Calculated properties

With r2SCAN+rVV10, we obtain for the vanadium nickel antimonide VNi2Sb3 in Cmcm, no. 63 a site magnetic moment (max.) of 1.97 Bohr magnetons, a magnetization of 0.00 T, a magnitude of the spin polarisation of the Fermi-level density of states of 0.0 % and an E(lowest non-FM order) − E(FM) of -228.9 meV per magnetic atom. With r2SCAN, we obtain for the copper cobalt manganese selenide CuCoMnSe4 in Imma, no. 74 a net magnetization of 0.44 μ_B/atom. With r2SCAN, we obtain for the vanadium nickel hydride VNiH3 in Cmcm, no. 63 (spin-unpolarized) a volume of 6.5 Å3/atom. With HSEsol, we obtain for CsAg3S2 in P63/mmc a net magnetization of 0.00 μ_B/atom. With LDA, we obtain for VSb2 in I4/mcm a volume of 19.1 Å3/atom. Experimentally, it has a volume of 20.18 Å³/atom (293 K, diffraction). With r2SCAN, we obtain for the hafnium palladium germanide HfPdGe in P63mc, no. 186 a theoretical density of 11.35 g/cm3, an energy above the lowest-energy combination of other phases of 83 meV per atom, a cohesive energy per atom of 5.56 eV/atom and a total DOS at the Fermi energy of 0.24 per eV per atom. With r2SCAN+rVV10, we obtain for W3Se2Br12 in C2/m, no. 12 a theoretical density of 5.21 g/cm3, an energy above the lowest-energy combination of other phases of 33 meV per atom and a cohesive energy per atom of 3.37 eV/atom. Calculations on Li2SiO3 in Cmc21, no. 36 with r2SCANh yield an E_f of -2.76 eV/atom. In experiments on it, the formation enthalpy is -1648.1 kJ/mol, or -2.8469 eV/atom (298 K). Calculations on SnTaS2 in P63/mmc with r2SCAN+rVV10 yield a volume of 20.8 Å3/atom. In the lab, SnTaS2 (P63/mmc) shows a volume of 20.49 Å³/atom (diffraction). Calculations on FeMoO5P in P4122, no. 91 with r2SCAN+U yield a net magnetization of 0.00 μ_B/atom. Calculations on Cs3I3O8 in Cm, no. 8 with r2SCAN+rVV10 yield a net magnetization of 0.00 μ_B/atom. With r2SCAN, we obtain for GeS2 in I-42d, no. 122 a theoretical density of 3.12 g/cm3, an energy above the lowest-energy combination of other phases of 7 meV per atom and a cohesive energy per atom of 3.66 eV/atom. In the lab, GeS2 (orthorhombic, Fdd2) shows a density of 3.01 g/cm³ (298 K). In the lab, GeS2 (phase not stated) shows a cohesive energy of 3.63 eV per atom (heats of formation). With HSEsol, we obtain for Li2BaSiSe4 in Ama2 an E_f of -1.38 eV/atom. Calculations on stannite SnFeCu2S4 with r2SCAN yield a net magnetization of 0.00 μ_B/atom. With r2SCAN, we obtain for the lithium copper rhenium oxide Li5Cu3Re8O32 in P3, no. 143 a calculated band-gap energy of 2.04 eV. With r2SCAN, we obtain for ThNH in F-43m a theoretical density of 9.36 g/cm3 and a cohesive energy per atom of 5.82 eV/atom. With r2SCAN, we obtain for the ruthenium niobium oxide RuNbO4 in Pc, no. 7 a volume of 11.1 Å3/atom. Calculations on the lanthanum copper magnesium sulfide LaCuMgS3 in Cmcm, no. 63 with r2SCAN+rVV10 yield a bulk modulus K of 82 GPa. With r2SCAN, we obtain for the Cs-Au-Sn compound Cs5AuSn4 in P-1, no. 2 a volume of 49.3 Å3/atom. With HSE06, we obtain for Na3As-type Na3Sb a calculated band-gap energy of 1.00 eV. Measurements on it find a band gap of 1.1 eV (hexagonal, n-type photocathode). With r2SCAN linear response, mean field, we obtain for the potassium barium iron oxide KBaFe2O6 in P4/mmm, no. 123 (transition: Curie) a linear-response mean-field estimate of the Curie point of 931 K. With PBE, we obtain for the tantalum tungsten boride Ta3WB3 in Cmcm, no. 63 a volume of 12.1 Å3/atom. Calculations on MgCa2Si2O7 in P21/c, no. 14 with r2SCAN yield a theoretical density of 3.07 g/cm3, an energy above the lowest-energy combination of other phases of 20 meV per atom and a cohesive energy per atom of 6.15 eV/atom. As measured, MgCa2Si2O7 (akermanite, P-421m) has a density of 2.94 g/cm³ (from specific gravity). With r2SCAN+U+rVV10, we obtain for VSCl2 in Imm2 a volume of 23.1 Å3/atom.